{"formula": "MoSeTe", "case": "two-dimensional crystal, uniaxial strain ε_xx = -3%, x ∥ shortest lattice vector", "xc": "HSE06@PBE", "calculated E_g [eV]": 1.77}
{"formula": "Ca2TiSnO6", "sg": "P4/mmm", "xc": "PBEsol", "remark": "doubtful", "directional harmonic mean hole mass ⟨1/m_h*⟩⁻¹ [mₑ]": 1.143}
{"formula": "orthorhombic ZrGe₂O₆", "sg": "#21", "xc": "PBE", "remark": "doubtful", "directional harmonic mean hole mass ⟨1/m_h*⟩⁻¹ [mₑ]": 2.857}
{"formula": "hexagonal KLi₂CuS₂", "sg": "#187", "xc": "PBEsol", "heat of formation [eV per atom]": -0.49}
{"formula": "rocksalt nickel oxide", "xc": "PBE", "remark": "doubtful", "lattice parameter a [Å]": 4.161, "ρ_calc [g/cm3]": 6.887, "average nearest-neighbor distance ⟨d_NN⟩ [Å]": 2.080, "experiment": "a = 4.17 Å (powder XRD), density = 6.809 g/cm³ (bunsenite, X-ray)"}
{"formula": "zincblende zinc selenide", "sg": "#216", "xc": "PBEsol", "Poisson's ratio from the Hill-averaged bulk and shear moduli": 0.311, "speed of sound (longitudinal, polycrystalline) [km s⁻¹]": 4.406, "speed of sound (shear waves, polycrystal) [km s⁻¹]": 2.309, "Θ_D (elastic) [K]": 273.1, "experiment": "Poisson's ratio = 0.28 (zinc blende), longitudinal speed of sound = 4.58 km/s, transverse speed of sound = 2.46 km/s, Debye temperature = 270 K (calorimetric, T to 0 limit, from fit to heat capacity data)"}
{"formula": "trigonal TiMoN₂", "sg": "#156", "xc": "PBE", "net magnetic moment μ [μB/atom]": 0.06}
{"formula": "orthorhombic Ag₂PdO₂", "sg": "#71", "case": "under an applied pressure of 4 GPa", "xc": "PBE", "lattice parameter a [Å]": 3.001, "b-axis lattice constant [Å]": 4.555, "unit-cell edge length c [Å]": 9.942, "ρ_calc [g/cm3]": 8.653, "average nearest-neighbor distance ⟨d_NN⟩ [Å]": 2.143, "shortest center-to-vertex distance in the Pd coordination polyhedron [Å]": 2.053, "experiment": "Ag2PdO2 (Immm): a = 3.008 Å (X-ray powder diffraction, on the paper's own axes)"}